DFT-PBE run on ordered Sc0.5In0.5N (#12) finished: cell length a = 10.82 angstrom, unit-cell parameter b = 3.270 angstrom, c lattice constant = 5.639 angstrom, density = 6.332 g/cm^3, average nearest-neighbor distance ⟨dNN⟩ = 2.280 angstrom, conventional unit cell angle β = 99.25 deg
TPSS run on ordered Mg0.25Cd0.25Zn0.5O (#38) finished: computed band-gap energy = 0.79 eV
DFT (LDA) run on TaWCrC (#164) finished: density = 14.17 g/cm^3, average nearest-neighbor distance ⟨dNN⟩ = 2.251 angstrom, cell length a = 2.974 angstrom, c lattice constant = 13.12 angstrom, mean W-site bond distance (CN = 3) = 2.120 angstrom
rev-vdW-DF2 run on ordered W0.75Mo0.25Se1.75Te0.25 (#156), +1% uniaxial strain along [1-100] finished: atomic volume = 21.3 Å³/atom
DFT-PBEsol run on K3Sb (potassium antimonide) (#194), +1% biaxial strain in the (0001) plane (remark: without LO-TO splitting) finished: highest-frequency Γ mode without LO–TO splitting = 132 cm-1
r²SCAN+D4 run on α-LiH2N finished: lowest zone-center optical phonon frequency (negative if imaginary) = 120.1 cm-1, mean electronic dielectric constant ε∞ = 2.613, mean long-wavelength refractive index = 1.617, birefringence (ne − no) = 0.013
DFT-PBE run on TiNb3O8 (#71) finished: computed band-gap energy = 0.00 eV
PBE+D3 run on Ag3AuCu2Sn2 (#38), at 15 GPa finished: computed band-gap energy = 0.00 eV
BLYP run on Cs2MnSnTe4 (#70), +3.6% uniaxial strain along [010] finished: hole eff. mass (directional harmonic avg.) = 0.303 mₑ, highest spin moment of any atom = 4.568 μB, E_strain = 2.025 meV per atom, uniaxial normal stress (compression negative) = 0.379 GPa
PET-OMat-S (machine-learned potential) run on In3GaAl2N6 (#8) finished: G_Hill = 78.43 GPa, aggregate Young's modulus Y (VRH) = 199.1 GPa
MACE-MPA-0 (machine-learned potential) run on Hf4Zr2C3N3 (#8) finished: lowest zone-center optical phonon frequency (negative if imaginary) = 91.59 cm-1
DFT (LDA) run on Ba3HfTi2O9 (#123), at 9 GPa finished: computed Eg^dir = 1.932 eV
LDA+SOC run on simple cubic Bi (Pm-3m), at 2 GPa finished: density of states within about 0.2 eV of the Fermi energy = 0.578 states/eV per atom, average Fermi velocity = 12.62 10⁵ m/s
DFT-PBEsol run on Li2MnO2F (#9), -1% biaxial strain in the (001) plane finished: longest O bond length in the first coordination shell = 2.237 angstrom, out-of-plane strain normal to (001) = 0.481 %
DFT-PBEsol run on KGeI3 (Pm-3m) (remark: doubtful: the gap is so narrow that the bands may be inverted) finished: hole eff. mass (directional harmonic avg.) = 0.026 mₑ
SevenNet-0 (machine-learned potential) run on Be2NbScSi2 (#164), at 4 GPa finished: atomic volume = 13.2 Å³/atom
DFT-HSE06 run on wurtzite indium bismuthide finished: computed band-gap energy = 0.00 eV
DFT-r2SCAN run on ordered Ba0.5Ca0.5Pd2Bi2 (#139) finished: ΔHf = -0.48 eV/atom
DFT-PBE run on Ba2SiN2Cl2 (#12) (remark: doubtful) finished: mean Ba-site bond distance (CN = 3) = 2.744 angstrom
DFT-PBEsol run on Sc2SeTe2, sheet (remark: doubtful: the gap is so narrow that the bands may be crossed or inverted) finished: computed band-gap energy = 0.14 eV
optB86b-vdW run on HfZr4NbN6 (#8) (remark: doubtful: it includes the strain energy of another functional's geometry) finished: ΔHf = -1.86 eV/atom
DFT-PBEsol run on YSc2InN4 (#10) finished: atomic volume = 12.3 Å³/atom
DFT-PBEsol run on Y3AlO6 (#146), -2.4% uniaxial strain along [11-20] finished: atomic volume = 12.4 Å³/atom
PET-OMat-S (machine-learned potential) run on PdNi3GeSi3 (#6), at 16 GPa finished: atomic volume = 12.1 Å³/atom
DFT-PBEsol run on CuS (copper(II) sulfide) (#131), +2% biaxial strain in the (001) plane finished: cell length a = 3.494 angstrom, c lattice constant = 5.843 angstrom, density = 4.452 g/cm^3, average nearest-neighbor distance ⟨dNN⟩ = 2.277 angstrom, shortest S–neighbor distance in the first coordination shell = 2.277 angstrom, longest S bond length in the first coordination shell = 2.277 angstrom; vs expt.: unstrained CuS (covellite, P63/mmc): density = 4.68 g/cm³ (specific gravity)
PBE+D3(BJ) run on Ga2B4N3P3 (#38) finished: hole eff. mass (directional harmonic avg.) = 0.640 mₑ
HSE06@PBE run on Ge2SSe, sheet, -2% biaxial strain in its plane finished: electron affinity χ = 3.00 eV
GW (G0W0@PBE) run on AuCuO (#67) finished: computed band-gap energy = 0.56 eV
DFT-PBEsol run on rutile hafnium oxide (#136), +2% uniaxial strain along [110] finished: atomic volume = 12.7 Å³/atom; vs expt.: unstrained HfO2 (P21/c): volume = 11.53 Å³/atom (diffraction)
DFT-PBEsol run on WMo2N3 (#12), +2.4% uniaxial strain along [001] finished: atomic volume = 9.9 Å³/atom
LAK run on Pt3In2 (#194), -0.75% uniaxial strain along [0001] finished: E_strain = 0.448 meV per atom, uniaxial normal stress (compression negative) = -0.600 GPa
DFT-HSE06 run on Ni2Fe2N (#123) finished: total magnetic moment per atom = 1.42 μ_B/atom